Crystal; Space group; Case; Functional; Remark; Result; observed
TiCo2Ge; P42/mmc; -; r2SCAN; -; magnetic moment 0.50 μB/atom; TiCo2Ge (Fm-3m): saturation moment per atom = 0.4975 μB (polycrystal, 2 K, SQUID-VSM saturation magnetization)
scandium cobalt silicide Sc2Co3Si; P63/mmc; -; PBEsol; -; "elastic constant C33 296.3 GPa; elastic constant C44 64.13 GPa; Poisson's ratio (Hill average) 0.283; longitudinal speed of sound in a polycrystal 6.783 km/s; transverse speed of sound in a polycrystal 3.733 km/s; elastic Debye temperature 525.8 K"; -
magnesium boride MgB4; Pnma; -; HSE06; -; volume 8.8 Å³/atom; volume = 9.04 Å³/atom (diffraction)
TiCo3Pd5; Imm2; -; r2SCAN; -; volume 13.8 Å³/atom; -
Sr3Ca3HfO8; C2/m; -1% uniaxial strain along [001]; HSE06; -; "lattice constant a 9.809 Å; lattice constant b 9.878 Å; lattice constant c 6.835 Å; density 4.806 g/cm³; mean distance to the nearest neighbour 2.287 Å; shortest distance from Hf to its first shell of neighbours 2.085 Å"; -
intermetallic ScRh4In3; R-3m; applied [1-100]–[0001] shear of +6.75%; PBEsol; doubtful: the average over energy may be far from the value at the Fermi level itself, and can even change the other way; density of states within about 0.2 eV of the Fermi level 0.483 states/eV per atom; -
γ-Bi2Sn2O7; -; +1% biaxial strain parallel to (110); r2SCAN; -; electron effective mass 0.40 m_e; -
C6H4N2O4; P21/c; at 4.5 GPa; r²SCAN+D3(BJ); -; electron effective mass 2.15 m_e; -
intermetallic MoRh; P4/mmm; -1.6% biaxial strain parallel to (001); PBEsol+SOC; -; "density of states within about 0.2 eV of the Fermi level 0.563 states/eV per atom; mean Fermi velocity 6.972 10⁵ m/s"; -
rhenium molybdenum telluride Re2MoTe6; C2/m; -; vdW-DF2; -; density of states within about 0.2 eV of the Fermi level 0.969 states/eV per atom; -
alpha-O; C2/m; -4.5% biaxial strain in the (100) plane, other dimensions held; r²SCAN0; doubtful: the cells may differ in a second way, such as a distortion that only some of them made, so their differences needn't come from the stated change; calculated band gap 5.59 eV; -
lanthanum nickel antimonide LaNiSb; P63/mmc; +2.4% biaxial strain parallel to (10-10); r2SCAN; -; calculated band gap 0.00 eV; -
Br5 Cl1 Hf1 Rb2; I4mm; -; r2SCAN; -; formation energy -2.05 eV/atom; -
intermetallic RhCo2Ni2Al5; P4/mmm; -; r2SCAN; -; "density of states within about 0.2 eV of the Fermi level 0.476 states/eV per atom; shear modulus (Hill average) 104.5 GPa; Young's modulus (Hill average) 265.3 GPa; elastic constant C11 291.3 GPa; elastic constant C12 136.3 GPa; elastic constant C13 152.0 GPa"; -
intermetallic LaPd2Al2; P4/nmm; +0.5% biaxial strain parallel to (001); HSE06; -; volume 19.8 Å³/atom; -
intermetallic Ta7Co; Im-3m; -; RPA@r²SCAN; -; formation energy 0.04 eV/atom; -